DFT results

We ran DFT-PBEsol on Pt$_{2}$Si (I4/mmm) (+1.2% isotropic strain within the (110) plane) and found that its density of states within about 0.2 eV of the Fermi energy is 0.246 states/eV per atom, its avg. Fermi velocity v$_{F}$ is 10.68 10⁵ m/s, its E$_{strain}$ is 6.089 meV atom⁻¹ and its direction-averaged in-plane stress σ$_{ip}$ (positive for tension) is 5.265 GPa.
We ran DFT-PBEsol on ZrSi$_{2}$O$_{6}$ (C222) and found that its calculated lowest direct bandgap is 5.301 eV.
When RuCu$_{4}$ (R$\bar{3}$m) is calculated with PET-OMat-S (machine-learned potential), the volume per atom is 12.4 Å3/atom.
When YTi$_{2}$Ga$_{2}$Sb (P4mm) (at 2 GPa) is calculated with AM05, the density of states within about 0.2 eV of the Fermi energy is 0.655 states/eV per atom.
When Zr$_{2}$CoNiIn (Cmmm) is calculated with DFT-PBEsol, the volume per atom is 16.6 Å3/atom.
We ran MACE-MPA-0 (machine-learned potential) on NdIrAuSi$_{3}$ (P$\bar{6}$m2) and found that its wavenumber of the lowest-lying optical phonon at the Brillouin zone centre (negative if imaginary) is -81.85 cm-1.
When tetragonal LaOCl (P4/nmm) is calculated with LAK, the calculated lowest direct bandgap is 4.741 eV.
We ran mBJ on HfSnSi2O8 (I-4m2) and found that its calculated band gap is 4.25 eV.
When 3C-SiC (F-43m) (-1.2% uniaxial strain along [001]) is calculated with GLLB-SC, the orientationally averaged effective hole mass (harmonic average) is 0.568 mₑ. In experiments on unstrained SiC (3C, F-43m), the hole mass is 0.45 m_e.
We ran PBE0 on Cu$_{2}$FeSiTe$_{4}$ (Fmm2) and found that its net magnetic moment μ is 0.00 μB/atom.
When HInO$_{2}$ (Pmn2$_{1}$) (uniaxial strain ε = -3% along [001]) is calculated with DFT-PBEsol, the unit cell dimension a is 3.317 Å, the unit-cell parameter b is 4.611 Å, the lattice parameter c is 5.136 Å, the D$_{calc}$ is 6.250 g/cm3, the mean nearest-neighbour distance is 1.426 Å and the smallest first-neighbour distance of oxygen is 1.088 Å. Experiment gives HInO2 (Pmn21) a = 3.27, b = 4.56, c = 5.26 Å (diffraction, on the paper's own axes). Experiment gives unstrained HInO2 (Pmn21) a density of 6.25 g/cm³ (X-ray density).
When Heusler TiCo2Mn (Fm-3m) is calculated with DFT-r2SCAN (remark: doubtful), the volume per atom is 12.5 Å3/atom.
We ran vdW-DF-C09 on a 2D sheet of ZrSSe (biaxially strained in plane by +0.8%) and found that its electron effective mass is 0.43 mₑ.
We ran PET-OMat-S (machine-learned potential) on CoNiCu (Imm2) and found that its K$_{0}$ is 180 GPa.
We ran SCAN on rutile HfO2 (P42/mnm) (remark: doubtful: it includes the strain energy of another functional's geometry) and found that its total energy relative to the CaF₂-type structure is -48.65 meV atom⁻¹.
We ran rev-vdW-DF2 on GeYSb3Te7 (P3m1) and found that its volume per atom is 32.0 Å3/atom.